Experimentally, S (Fddd) has a volume of 25.52 Å³/atom (diffraction). At the PET-OMat-S+D3(BJ) (machine-learned potential) level, S [Cmcm] shows an atomic volume of 22.6 Å^3/atom. According to r2SCAN+D3(BJ), Ti2S4Br3Cl [P1] has a calculated band gap of 1.03 eV. According to HSE06, BiSbO3 [Pna21] has a calculated band gap of 3.42 eV. According to r²SCAN, Na2SrPbI6 [R3] has a static dielectric constant ε0 of 9.1. At the SevenNet-l3i5 (machine-learned potential) level, Ta2Ni3Ir [R-3m] (remark: without LO-TO splitting) shows an ω_max(Γ) of 372 cm⁻¹. At the r²SCAN level, Mg5SSeTe3 [R3m] shows an atomic volume of 29.8 Å^3/atom. At the HSE06 level, ZrHf2S2Se4 [C2] (remark: doubtful: it includes the strain energy of another functional's geometry) shows a formation energy of -1.61 eV per atom. At the HSE06 level, RaMgPH [P3m1] shows a calculated band gap of 2.67 eV. According to PBEsol, HgCdSe2 [R3m] has a lowest optical phonon frequency at Γ (imaginary shown as negative) of 20.17 cm⁻¹. Experiment gives unstrained CdSiP2 (I-42d) a band gap of 2.2 eV. At the r2SCAN0 level, chalcopyrite cadmium silicon diphosphide (biaxially strained by -1% in the (100) plane) shows a calculated band gap of 2.72 eV. According to PBEsol, NbMoB2 [Pmc21] has an electrical resistivity at 300 K of 22.8 μΩ-cm. According to PET-OMAD-S (machine-learned potential), Zn4S3Te [R3m] (remark: without LO-TO splitting) has an ω_max(Γ) of 335 cm⁻¹.